rhombohedral KO3Br (R3m, No. 160) ((0001) plane strained biaxially by +2.4%) was studied in LDA, where its volume equals 15.5 Å³/atom. Experiment gives unstrained KO3Br (R3m) a volume of 16.95 Å³/atom (diffraction).
ZrTiO4 (I41/amd) was studied in PET-OMAD-S (machine-learned potential), where its bulk modulus equals 194 GPa. Experiment gives ZrTiO4 (columbite-type (alpha-PbO2), disordered cations, Pbcn) a bulk modulus of 144 GPa (ceramic, 300 K, high-pressure x-ray diffraction).
B2 AlCo was studied in PBEsol, where its density equals 6.344 g/cm³, its mean distance to the nearest neighbour equals 2.444 Å, its lattice constant a equals 2.823 Å and its mean distance from the Co site to its 12 nearest neighbours equals 2.570 Å. Experiment gives it a density of 6.14 g/cm³ (B2, from lattice parameters) and a = 2.85 Å (CsCl type).
rock-salt CaSe (Fm-3m, No. 225) was studied in PBEsol, where its hole mass (harmonic mean over directions) equals 0.374 m_e, its shear modulus (Hill average) equals 34.87 GPa, its Young's modulus (Hill average) equals 85.58 GPa, its elastic constant C11 equals 118.9 GPa and its elastic constant C12 equals 18.98 GPa.
RuO2 (P42/mnm) (+1.5% uniaxial strain along [110]) was studied in PBEsol, where its density of states within about 0.2 eV of the Fermi level equals 0.597 states/eV per atom, its Drude plasma energy (mean over directions) equals 3.661 eV, its resistivity times mean free path, ρλ (mean over directions) equals 11.38 10⁻¹⁶ Ω m², its energy relative to the unstrained cell equals 3.138 meV/atom and its uniaxial stress, positive in tension equals 6.347 GPa. When unstrained RuO2 (P42/mnm) is measured, the plasma energy is 5.22 eV (Drude term of Drude-Lorentz fit, bulk).
rutile MgF2 was studied in PET-OMAD-S (machine-learned potential) (remark: without LO-TO splitting), where its highest zone-center phonon equals 500 cm-1. Experimentally, it has a highest zone-centre phonon of 515 cm⁻¹ (polarized Raman scattering at room temperature).
anatase TiO2 (I4_1/amd, No. 141) was studied in PBEsol, where its volume equals 11.3 Å³/atom. In the lab, it shows a volume of 11.35 Å³/atom (298 K, diffraction).
rhombohedral CaCP2 (R-3m, No. 166) was studied in AM05, where its volume equals 26.7 Å³/atom.
Within PBE, NaCl-type SnSe is found to have a shear modulus (Hill average) of 29.11 GPa, a Young's modulus (Hill average) of 72.96 GPa, an elastic constant C11 of 124.6 GPa, an elastic constant C12 of 11.60 GPa, an elastic constant C44 of 18.04 GPa and a Poisson's ratio (Hill average) of 0.253. As measured, SnSe (Pnma) has a Young's modulus of 26.4 GPa (ultrasonic pulse echo) and a Poisson's ratio of 0.37 (ultrasonic pulse echo). As measured, SnSe (α, Pnma) has a shear modulus of 16 GPa.
tetragonal AlGa2PAs2 (I-4m2, No. 119) was studied in PBE, where its volume equals 22.9 Å³/atom.
Within PBEsol, beta-La is found to have a bulk modulus of 26 GPa. As measured, it has a bulk modulus of 24.8 GPa (fcc).
B1 SrS (P = 8 GPa) was studied in PBEsol, where its bulk modulus equals 86 GPa. As measured, SrS (Fm-3m) at ambient pressure has a bulk modulus of 58 GPa.
Within PET-OMAD-S (machine-learned potential), cubic NiMo3 (Pm-3m, No. 221) is found to have a volume of 14.0 Å³/atom.
TiTaMoAl5 (P4/mmm) was studied in PBEsol (remark: without LO-TO splitting), where its highest zone-center phonon equals 337 cm-1.
tetragonal InBN2 (P-4m2, No. 115) was studied in LDA, where its elastic Debye temperature equals 663.3 K.
hexagonal TaP (P6_3/mmc, No. 194) was studied in r²SCAN+SOC, where its density of states within about 0.2 eV of the Fermi level equals 0.585 states/eV per atom.